With PBEsol, we obtain for lanthanum indium germanide (LaInGe) (space group P-6m2, no. 187) a formation energy from the elements of -0.61 eV atom⁻¹.
With GLLB-SC, we obtain for CdS3Se3Zn5 (space group Cm, no. 8) a harmonic mean of the directional hole effective masses of 0.437 m₀.
With rev-vdW-DF2, we obtain for tin magnesium oxide (SnMgO2) (space group P4mm, no. 99) (under 4 GPa) a cell length a of 3.854 angstrom, a unit-cell parameter c of 15.86 angstrom, a crystal density of 4.936 g/cm³, an average distance from each atom to its closest neighbor of 2.071 angstrom and an average Mg-site bond length (4 nearest neighbors) of 1.978 angstrom.
Calculations on barium titanium oxide (Ba2TiO4) (space group I4/mmm, no. 139) with PBEsol (remark: without LO-TO splitting) yield a top zone-centre optical mode of 510 cm-1.
Calculations on the Y-Ag-Al compound YAg2Al3 (space group P6/mmm, no. 191) with PET-OMat-S (machine-learned potential) (remark: without LO-TO splitting) yield a top zone-centre optical mode of 319 cm-1.
With PBEsol, we obtain for Ti (space group Im-3m, no. 229) a density of states within about 0.2 eV of the Fermi energy of 2.153 states/eV per atom and a Fermi velocity averaged over the Fermi surface of 3.116 10⁵ m/s.
With PET-OMat-S (machine-learned potential), we obtain for GeSi (space group P63/mmc, no. 194) a Hill shear modulus of 14.36 GPa, a Hill-averaged Young's modulus of 39.83 GPa, a total energy with respect to the Pm structure of 363.4 meV per atom, a ν_VRH of 0.387, a longitudinal sound speed in the polycrystalline material of 4.144 km/s and a vt (polycrystal) of 1.778 km/s.
Calculations on vanadium cobalt silicide (VCoSi) (space group F-43m, no. 216) (+1% isotropic strain within the (001) plane) with PBEsol yield a softest optical mode frequency at q = 0 (negative if unstable) of 296.5 cm-1.
Calculations on TaMoCo3Ni3 (space group Pm) (-0.75% biaxial strain in the (001) plane) with PBE yield a volume per atom of 11.8 A^3/atom.
Calculations on Ba3GaO7P (space group P63mc, no. 186) with PBE yield a conduction-band effective mass of 0.49 m₀.
With r2SCAN, we obtain for As2Cu3I2Ta (space group Cmm2, no. 35) (+0.75% isotropic strain within the (010) plane) a harmonic mean of the directional hole effective masses of 0.441 m₀.
Calculations on AlAsIn2Sb2 (space group P3m1, no. 156) with PET-OMat-S (machine-learned potential) yield a bulk modulus B of 44 GPa.
As measured, unstrained Ga (Cmce) has a band gap of 0 eV (a metal, no gap). With r2SCAN, we obtain for Ga-I (uniaxial strain ε = +2% along [010]) a calculated VBM–CBM gap of 0.00 eV.
Calculations on Cd6S3SeTe2 (space group P3m1, no. 156) with PBEsol yield a formation energy from the elements of -0.49 eV atom⁻¹.
Calculations on manganese sulfide (MnS2) (space group Pnma, no. 62) with LAK yield a net magnetic moment μ of 0.00 μB per atom.
When SrHfO3 (Pnma) is measured, the band gap is 6.1 eV (film, spectroscopic ellipsometry). With MS2, we obtain for strontium hafnium oxide (SrHfO3) (space group Pnma, no. 62) a calculated Eg (direct) of 4.445 eV.
Calculations on tin lead oxide (SnPbO3) (space group Amm2, no. 38) with LDA yield a longest O–neighbour distance in the first coordination sphere of 2.082 angstrom.
Calculations on Cd3PbSe4 (space group Pm-3m) with PBE yield a calculated VBM–CBM gap of 0.00 eV.
Calculations on tungsten molybdenum oxide (WMoO6) (space group Cmm2, no. 35) with r2SCAN (remark: doubtful) yield a harmonic mean of the directional hole effective masses of 1.734 m₀.
With SevenNet-l3i5 (machine-learned potential), we obtain for titanium platinum silicide (Ti4PtSi3) (space group Pm, no. 6) (uniaxial strain ε = +3% along [001]) an E_strained − E_unstrained of 3.405 meV per atom and a uniaxial stress (+ tensile, − compressive) of 2.351 GPa.
With HSE06, we obtain for BiSSbTe2 (space group R3m, no. 160) a calculated Eg (direct) of 0.825 eV.
With PBE+D3(BJ), we obtain for MoReS2Te2 (space group P-6m2, no. 187) (under 3 GPa) a ΔV/V0 of -4.921 %.
With SevenNet-0 (machine-learned potential), we obtain for strontium silicide (SrSi2) (space group P4132, no. 213) (+1.5% isotropic strain within the (001) plane) a softest optical mode frequency at q = 0 (negative if unstable) of 37.62 cm-1.
In the lab, H2Mg (P42/mnm) shows a density of 1.45 g/cm³. With PBEsol, we obtain for fluorite-type H2Mg a crystal density of 1.663 g/cm³, an average distance from each atom to its closest neighbor of 2.043 angstrom, a cell length a of 4.719 angstrom and a closest interatomic contact involving magnesium of 2.043 angstrom.